{"formula": "Mo2W2B3", "sg": "Imm2, no. 44", "xc": "r2SCAN meta-GGA", "volume [Å³/atom]": 11}
{"formula": "PdKF3", "sg": "I4/mcm, no. 140", "xc": "r2SCAN meta-GGA", "volume [Å³/atom]": 15}
{"formula": "AlAgSiTe4", "sg": "I-4, no. 82", "xc": "HSE06 hybrid DFT", "volume [Å³/atom]": 31}
{"formula": "RbTl2VO4", "sg": "Imm2", "xc": "r2SCAN+rVV10", "volume [Å³/atom]": 20}
{"formula": "AlBeAgTe3", "sg": "Cc, no. 9", "xc": "HSE06 hybrid DFT", "volume [Å³/atom]": 28}
{"formula": "SrTlCs2Br5", "sg": "Ima2, no. 46", "xc": "r2SCAN meta-GGA", "volume [Å³/atom]": 47}
{"formula": "PbCa3N", "sg": "Pm-3m, no. 221", "xc": "DFT (PBE)", "volume [Å³/atom]": 24}
{"formula": "HgLi2O2", "sg": "R-3, no. 148", "xc": "r2SCAN meta-GGA", "volume [Å³/atom]": 13}
{"formula": "SrLiAs", "sg": "P-62m, no. 189", "xc": "r2SCAN+rVV10", "volume [Å³/atom]": 24, "observed": "SrLiAs (Pnma): volume 23.13 Å³/atom (295 K, diffraction)"}
{"formula": "ZnHg2SrO4", "sg": "I222, no. 23", "xc": "HSEsol", "volume [Å³/atom]": 15}
{"formula": "Pt5Cu4Sb", "sg": "C2/m", "xc": "r2SCAN meta-GGA", "volume [Å³/atom]": 14}
{"formula": "MgFe3B8O16", "sg": "P-4", "xc": "r2SCAN+U", "volume [Å³/atom]": 8}
{"formula": "CrLi2O4", "sg": "Fd-3m, no. 227", "xc": "DFT (PBEsol)", "volume [Å³/atom]": 10, "observed": "CrLi2O4 (R-3): volume 12.68 Å³/atom (diffraction)"}
{"formula": "Tm2CuIn", "sg": "Fm-3m", "xc": "r2SCAN meta-GGA", "volume [Å³/atom]": 23}
{"formula": "Au2Pd6B", "sg": "P-3m1, no. 164", "xc": "r2SCAN meta-GGA", "volume [Å³/atom]": 15}
{"formula": "Be2Co3Ge", "sg": "P-3m1, no. 164", "xc": "r2SCAN meta-GGA", "volume [Å³/atom]": 10}
{"formula": "RuNiP", "sg": "Pnma, no. 62", "xc": "r2SCAN meta-GGA", "volume [Å³/atom]": 12}
{"formula": "GdLi2KN2", "sg": "P-3m1, no. 164", "xc": "r2SCAN meta-GGA", "volume [Å³/atom]": 14}
{"formula": "Co4Ca4O9", "sg": "P2/m, no. 10", "xc": "r2SCAN+U", "volume [Å³/atom]": 13}
{"formula": "LiAg3Te2", "sg": "P21", "xc": "DFT (PBE)", "volume [Å³/atom]": 23}
{"formula": "W2FeSi2", "sg": "Immm", "xc": "r2SCAN meta-GGA", "volume [Å³/atom]": 13}
{"formula": "B4O4F4", "sg": "I4/mmm, no. 139", "xc": "r2SCAN0", "volume [Å³/atom]": 14}
{"formula": "WTa3SiTe4", "sg": "C2/m, no. 12", "xc": "r2SCAN+rVV10", "volume [Å³/atom]": 26}
{"formula": "Lu5Cr3O12", "sg": "P21/c", "xc": "r2SCAN+U", "volume [Å³/atom]": 11}